DFT results

Crystal, Symmetry, Case, experimental value, Functional, Remark, Result
Fe-Co-Ni compound FeCoNi, "Pnma, No. 62", -, -, HISS, -, calculated band gap E_g 0.00 eV
(110) Al2NP surface, "Pmc2_1, No. 26", 6.0 Å thick, -, PET-OMAD-S+D3(BJ) (machine-learned potential), -, surface energy per unit area 1.32 J m⁻²
Al2O7Si2, -, "(010)-oriented film, thickness t ≈ 12 Å (ordered-cell indices), Sc substitution at the outermost Al sites", -, HSE06, -, CBM depth below vacuum 1.22 eV
dizirconium carbide, "R-3m, No. 166", -, -, MS0, -, density of electronic states g(E) within roughly 0.2 eV on either side of the Fermi level 0.535 states/eV per atom; average Fermi velocity 3.970 10⁵ m/s
(100) Br2CaClNa surface, "Cmcm, No. 63", 4.1 Å thick, -, r2SCAN+D3(BJ), -, VBM depth below vacuum 7.13 eV
hexagonal gallium sesquisulfide, "P6_1, No. 169", "Cd replacing Ga (Cd_Ga) (site 2 of 2), 1 of 12 replaced", -, HSE06, -, ΔE_sub 1.30 eV
Ni2AgSn, Ama2, -, -, PET-OMat-S (machine-learned potential), -, Hill shear modulus 32.03 GPa; Young's modulus (Voigt–Reuss–Hill average) 88.68 GPa; Poisson's ratio (Hill) 0.384; longitudinal wave speed c_L in a polycrystal 4.220 km s⁻¹; transverse wave speed c_T in a polycrystalline solid 1.830 km s⁻¹; elastic-constant Debye temperature T_D 249.9 K
lithium barium ruthenium oxide (LiBa2RuO6), "Fm-3m, No. 225", "(110) slab, 8.5 Å thick", -, r²SCAN, -, magnetization M 0.10 μB/atom
PtAg3, Pm-3m, "(311) surface, 7.3 Å film", -, r2SCAN+D3(BJ)-ATM+SOC, -, work function φ 4.58 eV
ordered TiIn0.5Al0.5, "P4/mmm, No. 123", -, -, r2SCAN+rVV10+SOC, -, volume per atom 17.3 Å3/atom
In-Sn compound In3Sn, "Pm-3m, No. 221", "(111) slab, 8.1 Å thick", -, LDA, doubtful, density of electronic states g(E) within roughly 0.2 eV on either side of the Fermi level 0.425 states/eV per atom
(11-20) wurtzite gallium(III) phosphide surface, -, 7.7 Å thick, "GaP (wurtzite, P63mc): band gap 2.13 eV (nanostructure, 4 K)", HSE06@PBE, -, calculated E_g (direct) 2.646 eV
(11-20) AsBa2Pt6Si surface, "R-3m, No. 166", 13.4 Å thick, -, HSE06, -, density of electronic states g(E) within roughly 0.2 eV on either side of the Fermi level 0.137 states/eV per atom
V-W compound V4W5, "I4/mmm, No. 139", "(110) slab, 13.0 Å thick", -, vdW-DF, -, work function φ 4.46 eV
scandium aluminum niobium oxide (Sc2AlNbO7), "Cm, No. 8", -, -, PBEsol, -, bulk modulus 136 GPa
ordered La4Si0.5Ge2.5, "I-4, No. 82", "neutral La interstitial (La_i), vs. pure elements, 28 atoms/cell", -, HSE06, doubtful: it includes the strain energy of another functional's geometry, formation energy 2.29 eV
NbCo5, Cmmm, -, -, SCAN+rVV10, doubtful: it includes the strain energy of another functional's geometry, heat of formation -0.03 eV/atom
Ir-Sn compound IrSn4, "Ccce, No. 68", "(010) slab, 23.0 Å thick", -, optB86b-vdW, -, work function φ 4.49 eV
calcium magnesium germanide (Ca3Mg4Ge4), "C2/m, No. 12", "Sb replacing Ge (Sb_Ge) (6-fold site), 1 of 12 replaced", -, r²SCAN, -, lattice parameter along the a axis 8.675 Å; cell parameter along the b axis 14.98 Å; c-axis length 4.503 Å; average nearest-neighbor distance at the 6-coordinate dopant site 2.927 Å; ΔV_atom/V_atom 1.737 %
ordered Mg0.5Zn0.5Te, "Pnma, No. 62", -, -, PBEsol, -, calculated E_g (direct) 1.739 eV
ordered In0.125Ga0.5Al0.375N, "Cm, No. 8", "Mg replacing Al (Mg_Al) (site 3 of 3), 1 of 9 replaced", -, DD-r2SCANH, -, calculated electronic gap between occupied and empty levels 0.000 eV
tin telluride (SnTe3), "P4/mmm, No. 123", "As replacing Sn (As_Sn), 1 of 8 replaced", -, r²SCAN, -, ΔE_sub 1.16 eV
Mg-Ti-In compound Mg4TiIn, "Amm2, No. 38", -, -, SevenNet-l3i5 (machine-learned potential), -, bulk modulus 38 GPa
D019 Ir3W, "P6_3/mmc, No. 194", "Zn replacing Ir (Zn_Ir), 1 of 18 replaced", -, HSE06, -, density of electronic states g(E) within roughly 0.4 eV on either side of the Fermi level 0.425 states/eV per atom